| crystal | symmetry | system | theory | remark | result | expt. |
|---|---|---|---|---|---|---|
| CoNiCu | I4mm | (110) surface, 8.8 Å film | PBEsol | - | work function φ 4.59 eV | - |
| ε-gallium selenide | - | - | r2SCANh | - | calculated largest energy gap near the Fermi level 1.770 eV; calculated energy separation between the highest filled and lowest empty states 1.770 eV | band gap 2.0 eV (300 K) |
| Zn2Mg2S3Se | No. 156 | (11-20) slab, thickness t = 9.9 Å | r2SCAN+SOC | doubtful: it includes the strain energy of another functional's geometry | E_surf 0.54 J/m2 | - |
| Ga2CO | No. 160 | - | r²SCAN | - | DOS near EF (about ±0.2 eV) 0.109 states/eV per atom | - |